DFT results

r2SCAN predicts that ZrAg$_{2}$TeO$_{6}$ (R3, #146) (remark: without LO-TO splitting) has a highest phonon wavenumber at q = 0 (without LO–TO splitting) of 662 cm^-1.
r2SCAN gives In$_{4}$Ga$_{2}$P$_{3}$Bi$_{3}$ (Pmm2, #25) (remark: without LO-TO splitting) a highest phonon wavenumber at q = 0 (without LO–TO splitting) of 306 cm^-1.
MACE-MPA-0 (machine-learned potential) gives ordered In$_{0.8}$Al$_{0.2}$As$_{0.6}$Sb$_{0.4}$ (R3m, #160) (-0.75% biaxial strain in the (0001) plane) (remark: without LO-TO splitting) a highest phonon wavenumber at q = 0 (without LO–TO splitting) of 277 cm^-1.
r2SCAN gives 8H-silicon carbide (remark: without LO-TO splitting) a highest phonon wavenumber at q = 0 (without LO–TO splitting) of 964 cm^-1. Experiment gives SiC (3C (zinc blende), F-43m) a highest zone-centre phonon of 797.5 cm⁻¹ (292 K, FTIR reflectance).
PBEsol predicts that ordered AlP$_{0.4}$As$_{0.4}$Sb$_{0.2}$ (Imm2, #44) (remark: without LO-TO splitting) has a highest phonon wavenumber at q = 0 (without LO–TO splitting) of 424 cm^-1.
r2SCAN gives L10 PtCo (P4/mmm, #123) (remark: without LO-TO splitting) a highest phonon wavenumber at q = 0 (without LO–TO splitting) of 208 cm^-1.
PBEsol gives TaHfScO$_{6}$ (P4$_{2}$nm, #102) (remark: without LO-TO splitting) a highest phonon wavenumber at q = 0 (without LO–TO splitting) of 822 cm^-1.
r2SCAN predicts that Ga$_{4}$Ba$_{3}$O$_{9}$ (R$\bar{3}$m, #166) (remark: without LO-TO splitting) has a highest phonon wavenumber at q = 0 (without LO–TO splitting) of 689 cm^-1.
AM05 gives CrB-type vanadium monoboride (+2.4% biaxial strain in the (100) plane) (remark: without LO-TO splitting) a highest phonon wavenumber at q = 0 (without LO–TO splitting) of 753 cm^-1.
r²SCAN+rVV10 predicts that W3Se2Te4 (P-6m2) (-2.4% uniaxial strain along [0001], other dimensions held) (remark: without LO-TO splitting) has a highest phonon wavenumber at q = 0 (without LO–TO splitting) of 293 cm^-1.
PBEsol gives BiAlPAs (P-4m2) (on the lattice of TlAlPAs) (remark: without LO-TO splitting) a highest phonon wavenumber at q = 0 (without LO–TO splitting) of 449 cm^-1.
LDA gives chalcopyrite zinc tin antimonide (remark: without LO-TO splitting) a highest phonon wavenumber at q = 0 (without LO–TO splitting) of 211 cm^-1.
PET-OMAD-S (machine-learned potential) gives GaTi$_{2}$Sb$_{3}$ (P$\bar{4}$m2, #115) (on the lattice of Zr2GaSb3) (remark: without LO-TO splitting) a highest phonon wavenumber at q = 0 (without LO–TO splitting) of 204 cm^-1.
PET-MAD-S 1.6+D3(BJ) (machine-learned potential) predicts that PtCl3I (C2/m) (remark: doubtful; without LO-TO splitting) has a highest phonon wavenumber at q = 0 (without LO–TO splitting) of 329 cm^-1.
PET-MAD-S 1.6 (machine-learned potential) predicts that CuTaHf (P4/nmm, #129) (remark: without LO-TO splitting) has a highest phonon wavenumber at q = 0 (without LO–TO splitting) of 176 cm^-1.
PET-OMAD-S (machine-learned potential) gives MgKSb (P4/nmm, #129) (remark: without LO-TO splitting) a highest phonon wavenumber at q = 0 (without LO–TO splitting) of 259 cm^-1.
r2SCAN predicts that Ag2HgSiSSe3 (Cm) (remark: without LO-TO splitting) has a highest phonon wavenumber at q = 0 (without LO–TO splitting) of 497 cm^-1.
PET-OMat-S (machine-learned potential) gives SrCaIr2Fe2Sn4 (C222) (remark: not the ground state; without LO-TO splitting) a highest phonon wavenumber at q = 0 (without LO–TO splitting) of 218 cm^-1.
HSE06 predicts that MgCuCaSi$_{2}$ (I$\bar{4}$m2, #119) (on the lattice of CaAgMgSi2) (remark: without LO-TO splitting) has a highest phonon wavenumber at q = 0 (without LO–TO splitting) of 412 cm^-1.
PBEsol predicts that BiSr$_{3}$Br$_{3}$ (Pm$\bar{3}$m, #221) (remark: without LO-TO splitting) has a highest phonon wavenumber at q = 0 (without LO–TO splitting) of 155 cm^-1.
PET-MAD-S 1.6 (machine-learned potential) gives molybdenum(III) oxide (Mo$_{2}$O$_{3}$) (R$\bar{3}$c, #167) (+1.5% uniaxial strain along [11-20]) (remark: without LO-TO splitting) a highest phonon wavenumber at q = 0 (without LO–TO splitting) of 656 cm^-1.
r2SCAN predicts that Li3BiS4 (I-42m) (remark: without LO-TO splitting) has a highest phonon wavenumber at q = 0 (without LO–TO splitting) of 387 cm^-1.
r2SCAN gives GaInBP$_{3}$ (P6$_{3}$mc, #186) (-1% biaxial strain in the (0001) plane) (remark: without LO-TO splitting) a highest phonon wavenumber at q = 0 (without LO–TO splitting) of 703 cm^-1.
LDA predicts that Rb$_{3}$TeH (Pm$\bar{3}$m, #221) (remark: without LO-TO splitting) has a highest phonon wavenumber at q = 0 (without LO–TO splitting) of 697 cm^-1.
PBEsol+D3(BJ) gives RbBrF$_{2}$ (R$\bar{3}$m, #166) (remark: without LO-TO splitting) a highest phonon wavenumber at q = 0 (without LO–TO splitting) of 464 cm^-1.
PBEsol gives HgZn$_{2}$Mg$_{3}$S$_{6}$ (P3m1, #156) (remark: without LO-TO splitting) a highest phonon wavenumber at q = 0 (without LO–TO splitting) of 404 cm^-1.
PET-OMat-S (machine-learned potential) gives yttrium(III) selenide (Y$_{2}$Se$_{3}$) (C2/m, #12) (remark: without LO-TO splitting) a highest phonon wavenumber at q = 0 (without LO–TO splitting) of 214 cm^-1.
r2SCAN predicts that In$_{4}$Mo (Im$\bar{3}$m, #229) (remark: without LO-TO splitting) has a highest phonon wavenumber at q = 0 (without LO–TO splitting) of 238 cm^-1.
rev-vdW-DF2 gives Sr2RuGa (R3m) (remark: without LO-TO splitting) a highest phonon wavenumber at q = 0 (without LO–TO splitting) of 234 cm^-1.
MACE-MPA-0 (machine-learned potential) predicts that ordered In$_{0.25}$Ga$_{0.75}$Sb$_{0.75}$As$_{0.25}$ (Pmm2, #25) (+1.5% uniaxial strain along [100], other dimensions held) (remark: without LO-TO splitting) has a highest phonon wavenumber at q = 0 (without LO–TO splitting) of 214 cm^-1.
optB86b-vdW predicts that zirconium diselenide (ZrSe$_{2}$) (R$\bar{3}$m, #166) (remark: without LO-TO splitting) has a highest phonon wavenumber at q = 0 (without LO–TO splitting) of 243 cm^-1.
PBEsol gives GaZnAu$_{2}$Hg (P3m1, #156) (remark: without LO-TO splitting) a highest phonon wavenumber at q = 0 (without LO–TO splitting) of 177 cm^-1.